r2SCAN meta-GGA gives orthorhombic LaAl₂N₃ (space group Cmc2₁) a static k value of 21.
Boltzmann equation in r2SCAN+rVV10 predicts that cubic Cs₄HfSe₄ (space group P-43n) (temperature: 300) has a directionally averaged lattice thermal conductivity κ_L at 300 K from the r2SCAN phonon BTE of 0.32 W m-1 K-1, a lowest principal lattice thermal conductivity at 300 K from the phonon Boltzmann equation with r2SCAN force constants of 0.32 W m-1 K-1, a κ_ph anisotropy ratio (max/min, 300 K, r2SCAN-BTE) of 1.00, a mean fractional phonon linewidth ⟨Γ/ω⟩ at T = 300 K from vdW-corrected r²SCAN of 6.8 % and a coherence fraction κ_C/(κ_P + κ_C) at 300 K in vdW-corrected r2SCAN of 52 %.
r2SCAN meta-GGA gives monoclinic Sc₂Si₄O₁₁ (space group C2) a high-frequency dielectric constant ε_∞ of 3.09, a lowest optical phonon frequency at Γ of 86 cm^-1 and a highest phonon frequency at Γ with the non-analytical term correction of 1217 cm^-1.
Boltzmann equation in the hybrid HSE06 gives monoclinic potassium iron disulfide (KFeS₂) (space group C2/c) (temperature: 300) an average phonon linewidth-to-frequency ratio at 300 K from the Boltzmann transport equation with HSE06 of 9.00 %.
r2SCAN+rVV10 gives cubic KPo₄Te₃ (space group Pm-3m) a ΔH_f of -0.2 eV per atom.
r2SCAN+rVV10 gives hexagonal LiScS₂ (space group P6₃mc) a modulus of rigidity of 15 GPa and a Young's modulus of 41 GPa.
r2SCAN meta-GGA predicts that tetragonal ReBO₄ (space group I4₁/amd) has a ΔH_f of -1.7 eV per atom.
r2SCAN meta-GGA predicts that TiAl5 (space group P6322) has a magnetic moment of 0.2 Bohr magnetons per atom.
r2SCAN+rVV10 predicts that tetragonal CaSn₄Te₅ (space group I4/m) has a bulk modulus B_0 of 46 GPa.
r2SCAN meta-GGA predicts that the hexagonal La₄InO₃(10-16) surface (space group P6₃/mmc) has a WF of 2.7 eV.
r2SCAN meta-GGA predicts that orthorhombic lead(II) zirconate (PbZrO₃) (space group Imma) has a magnetic moment of 0.0 Bohr magnetons per atom.
r2SCAN, from the optical spectrum predicts that orthorhombic Ni₂RhIr₂ (space group Immm) has a plasma frequency of the conduction electrons of 5.40 eV.
r2SCAN meta-GGA gives the (11-26) surface plane of rhombohedral aluminium trichloride (AlCl₃) (space group R-3c) an ionization energy of 8.1 eV.
Boltzmann equation in PET-MAD, on a structure that the potential relaxed and DFT didn't predicts that tetragonal trilead tetraoxide (Pb₃O₄) (space group P4₂/mbc) (temperature: 300) has a wave-like tunneling fraction of κ_L at 300 K from the Boltzmann transport equation with a machine learning potential of 14.00 %, a four-phonon scattering fraction for heat-carrying phonons at 300 K (BTE, MLIP) of 14.0 %, a MLIP-BTE mean free path Λ_50 at 50% thermal conductivity accumulation at 300 K of 23.6 nm, a κ_ph(300 K) along a from Boltzmann transport with a machine-learned force field of 1.61 W m-1 K-1, a BTE-calculated LTC along the b axis at 300 K using a machine-learning force field (MLFF) of 1.61 W m-1 K-1 and a phonon thermal conductivity along the c axis at 300 K from the BTE with an ML potential of 2.02 W m-1 K-1.
HSE06 hybrid DFT predicts that monoclinic Sr₃Ca₂YAlSn₅O₁₈ (space group P2₁/m) has a V/N of 12 Å^3/atom.
HSE06 hybrid DFT gives rhombohedral Ba₆SrCa₂Al₆O₁₈ (space group R-3m) a calculated E_g^dir of 5.34 eV.
r2SCAN+rVV10 predicts that monoclinic Mg₃Si(BO₃)₂(CO₃)₂ (space group C2) has a magnetic moment of 0.0 Bohr magnetons per atom.
r2SCAN meta-GGA predicts that tetragonal Na₃IrB (space group P4/nmm) has a ΔH_f of -0.2 eV per atom.
r2SCAN+rVV10 predicts that the triclinic HfGe₄S₆(2-10) surface (space group P-1) has a surface energy γ of 0.3 J/m2.
r2SCANh gives monoclinic yttrium oxytungstate (Y₂WO₆) (space group P2/c) a V/N of 12 Å^3/atom. Measurements on Y2WO6 (P212121) find a volume of 12.98 Å³/atom (diffraction).
HISS gives tetragonal Sr₃NdF₉ (space group P4mm) (remark: 4f levels left out) a calculated electronic band gap at the HISS level of 8.47 eV and an offset of the lowest direct gap above the band gap calculated with HISS of 0.07 eV.
r2SCAN meta-GGA gives LaMnO3 (space group Pnma) a mass density of 6.68 g/cm3, a formation energy with respect to competing phases of -31 meV/atom, a cohesive energy of 6.15 eV per atom and a N(E_F) of 0.09 per eV per atom. In experiments on it, the density is 6.84 g/cm³ and the cohesive energy is 6.084 eV per atom (perovskite).
r2SCAN meta-GGA predicts that Ta9MnFe10Sb10 (space group P-4m2) has a mass density of 11.10 g/cm3, a formation energy with respect to competing phases of 26 meV/atom, a cohesive energy of 5.06 eV per atom and a N(E_F) of 0.07 per eV per atom.
r2SCANh predicts that tetragonal Li₂GeP₂ (space group I-42d) has a calculated band gap of 2.1 eV.
r2SCAN+rVV10 predicts that cubic Mg₃VSe₄ (space group Pm-3m) has a modulus of rigidity of 49 GPa and a Young's modulus of 120 GPa.
r2SCANh gives CaCdTaN3 (space group Cc) a V/N of 16 Å^3/atom.
the Bethe-Salpeter equation (on r2SCAN's bands) gives orthorhombic Rb₂Li₂Mg₃H₃F₇ (space group Immm) a Bethe-Salpeter binding energy E_b of the first singlet exciton of 1.601 eV, an energy of the lowest singlet exciton relative to the lowest triplet of 1161.6 meV, a first bright exciton's oscillator strength in its most strongly absorbed polarisation of 16.7 per nm³, a total oscillator strength per unit volume of the lowest-energy bright exciton of 5.55 per nm³, an energy difference ΔE between the first non-dark singlet state and the lowest singlet state of 0.000 meV and a first bright exciton energy above S_1 of 0.000 meV.
r2SCAN, for the best-conducting or the mean polarisation predicts that Sr3La2Bi2Sc2O7 (space group I4/mmm) has a lowest plasmon resonance energy (max-conductivity or avg. polarization) of 1.96 eV.
r2SCAN meta-GGA predicts that cubic CdZn₃S₄ (space group P-43m) has a static k value of 9.
Boltzmann transport with scattering in proportion to the density of states (r2SCAN's bands fitted to HSE06's, with spin-orbit coupling) predicts that rhombohedral ThZr₆Ni₇In₃PbBi₃ (space group R3) (temperature: 900, bands: hse06, doping: 19) has a thermoelectric power for 10¹⁹ electrons/cm³ at 900 K in the DOS scattering model of -282 μV K⁻¹ and a thermopower at 900 K for 10¹⁹ cm⁻³ hole doping with a scattering rate proportional to the density of states of -211 μV K⁻¹.
r2SCAN meta-GGA gives trigonal ScAl₃Se₆ (space group P-31c) a ΔH_f of -1.2 eV per atom.
r2SCAN+rVV10 gives monoclinic Ba₂Ge₄Te₃Se₇ (space group Cc) a modulus of rigidity of 15 GPa and a Young's modulus of 37 GPa.